First-principles data

Q: What does r2SCAN give for HfIr<sub>6</sub>Si<sub>4</sub> in P-6m2?
A: The rigidity modulus is 105 GPa, the Young modulus is 280 GPa, the ν is 0.33, the crystal density is 15.2 g/cc, the incompressibility K is 276 GPa and the universal elastic anisotropy (A<sub>U</sub>) is 0.05.

Task: estimate the r2SCAN+rVV10 result for Mg<sub>2</sub>TeSe in P3m1.
Answer: rigidity modulus 14.5 GPa, Young modulus 39.0 GPa, ν 0.35, crystal density 3.58 g/cc, incompressibility K 43.3 GPa and universal elastic anisotropy (A<sub>U</sub>) 0.13

Task: estimate the r2SCAN+U result for Mg<sub>14</sub>ZnVO<sub>16</sub> in Pmmm.
Answer: rigidity modulus 128 GPa, Young modulus 307 GPa, ν 0.20, crystal density 3.94 g/cc, incompressibility K 170 GPa and universal elastic anisotropy (A<sub>U</sub>) 0.10

Task: estimate the r2SCAN result for MgRh<sub>3</sub>In<sub>2</sub> in P4/mmm.
Answer: rigidity modulus 79.0 GPa, Young modulus 203 GPa, ν 0.28, crystal density 9.80 g/cc, incompressibility K 155 GPa and universal elastic anisotropy (A<sub>U</sub>) 0.17

Q: What does r2SCAN give for MgRhPtAl in F-43m?
A: The rigidity modulus is 38.4 GPa, the Young modulus is 107 GPa, the ν is 0.40, the crystal density is 10.2 g/cc, the incompressibility K is 175 GPa and the universal elastic anisotropy (A<sub>U</sub>) is 18.

Task: estimate the r2SCAN result for CuP<sub>4</sub>N<sub>7</sub> in Pmn2<sub>1</sub>.
Answer: rigidity modulus 92.5 GPa, Young modulus 227 GPa, ν 0.22, crystal density 3.40 g/cc, incompressibility K 135 GPa and universal elastic anisotropy (A<sub>U</sub>) 0.38

Task: estimate the r2SCAN result for Ti<sub>2</sub>Cd in I4/mmm.
Answer: rigidity modulus 37.5 GPa, Young modulus 99.9 GPa, ν 0.33, crystal density 6.34 g/cc, incompressibility K 99.0 GPa and universal elastic anisotropy (A<sub>U</sub>) 11

Q: What does r2SCAN give for Sr<sub>5</sub>(BO<sub>3</sub>)<sub>3</sub>Br in C222<sub>1</sub>?
A: The rigidity modulus is 26.0 GPa, the Young modulus is 70.2 GPa, the ν is 0.35, the crystal density is 4.28 g/cc, the incompressibility K is 75.4 GPa and the universal elastic anisotropy (A<sub>U</sub>) is 1.2.

Q: What does r2SCAN give for Cu2CdSiTeS3 in Cm?
A: The rigidity modulus is 27.9 GPa, the Young modulus is 74.1 GPa, the ν is 0.33, the crystal density is 4.83 g/cc, the incompressibility K is 71.3 GPa and the universal elastic anisotropy (A<sub>U</sub>) is 0.90.

Task: estimate the r2SCAN+rVV10 result for BaMgAgBi<sub>2</sub> in I-4m2.
Answer: rigidity modulus 12.8 GPa, Young modulus 34.8 GPa, ν 0.36, crystal density 7.56 g/cc, incompressibility K 42.6 GPa and universal elastic anisotropy (A<sub>U</sub>) 0.24

Task: estimate the r2SCAN result for ZnPt(CN)<sub>6</sub> in Fm-3m.
Answer: rigidity modulus 12.7 GPa, Young modulus 35.6 GPa, ν 0.40, crystal density 2.34 g/cc, incompressibility K 58.1 GPa and universal elastic anisotropy (A<sub>U</sub>) 4.8

Q: What does r2SCAN give for Zr<sub>4</sub>PtGa<sub>3</sub> in Pmm2?
A: The rigidity modulus is 63.5 GPa, the Young modulus is 164 GPa, the ν is 0.29, the crystal density is 8.26 g/cc, the incompressibility K is 133 GPa and the universal elastic anisotropy (A<sub>U</sub>) is 1.7.

Task: estimate the r2SCAN+rVV10 result for C<sub>14</sub>H<sub>14</sub>Cl<sub>2</sub>CuN<sub>2</sub>O<sub>2</sub> in P-1.
Answer: rigidity modulus 5.9 GPa, Young modulus 15.4 GPa, ν 0.31, crystal density 1.75 g/cc, incompressibility K 12.5 GPa and universal elastic anisotropy (A<sub>U</sub>) 3.6

Q: What does r2SCAN give for RhSnS in P21/c?
A: The rigidity modulus is 73.4 GPa, the Young modulus is 184 GPa, the ν is 0.26, the crystal density is 7.49 g/cc, the incompressibility K is 126 GPa and the universal elastic anisotropy (A<sub>U</sub>) is 0.37.

Experimentally, TbN (Fm-3m) has a density of 9.55 g/cm³ (cubic, 298 K) and a bulk modulus of 176 GPa (high-pressure X-ray powder diffraction to 43 GPa).
Task: estimate the r2SCAN result for NaCl-type terbium mononitride.
Answer: rigidity modulus 129 GPa, Young modulus 310 GPa, ν 0.20, crystal density 9.61 g/cc, incompressibility K 171 GPa and universal elastic anisotropy (A<sub>U</sub>) 0.01

Q: What does r2SCAN+rVV10 give for Sr<sub>3</sub>TaP<sub>3</sub>O in Pnma?
A: The rigidity modulus is 26.4 GPa, the Young modulus is 68.1 GPa, the ν is 0.29, the crystal density is 4.40 g/cc, the incompressibility K is 53.4 GPa and the universal elastic anisotropy (A<sub>U</sub>) is 0.60.